Calculated properties

* Al$_3$InN$_3$As (space group P3m1, no. 156): HSE volume per atom 14.2 Å3/atom
* Cu$_2$MgCa$_3$ (space group P4/mmm, no. 123), -0.5% biaxial strain in the (100) plane: LDA volume per atom 22.8 Å3/atom
* zincblende indium phosphide: WC volume per atom 25.3 Å3/atom [expt.: volume = 25.27 Å³/atom (diffraction)]
* InAl4SbAs4 (space group R3m), +0.5% biaxial strain in the (11-20) plane: HSE volume per atom 25.4 Å3/atom
* barium hexafluorozirconate (space group Fm-3m, no. 225): GGA-PBEsol volume per atom 24.3 Å3/atom [expt.: BaZrF6 (Cmme): volume = 15.02 Å³/atom (293 K, diffraction)]
* SnAl$_2$ZnP$_4$ (space group I-42m, no. 121): HSE volume per atom 21.6 Å3/atom
* SrGeF6 (space group Fm-3m): r²SCAN volume per atom 18.6 Å3/atom
* Ga$_6$P$_3$SbAs$_2$ (space group Cm, no. 8): MS-PBEl volume per atom 22.8 Å3/atom
* Al$_6$ZnY$_2$ (space group C2/m, no. 12): LDA volume per atom 18.2 Å3/atom
* CuPt$_2$W (space group P4/mmm, no. 123), -1.5% biaxial strain in the (100) plane: HISS+SOC volume per atom 13.9 Å3/atom
* Tl$_2$TeCl$_2$Br$_4$ (space group I4/m, no. 87): PET-OMat-S (machine-learned potential) volume per atom 35.1 Å3/atom
* Al$_3$GaSb$_3$As (space group Pm, no. 6): r²SCAN volume per atom 27.7 Å3/atom
* Ni$_2$HfSi$_2$ (space group I4/mmm, no. 139): HSEsol volume per atom 13.1 Å3/atom
* Au2SiS3 (space group Cc): HSEsol+SOC volume per atom 21.3 Å3/atom
* hexagonal gallium phosphide, +1.5% biaxial strain in the (11-20) plane: rMS-RPBEl volume per atom 21.3 Å3/atom [expt.: unstrained GaP (F-43m): volume = 20.24 Å³/atom (diffraction)]
* InPrSe$_2$ (space group Amm2, no. 38): SevenNet-0 (machine-learned potential) volume per atom 27.4 Å3/atom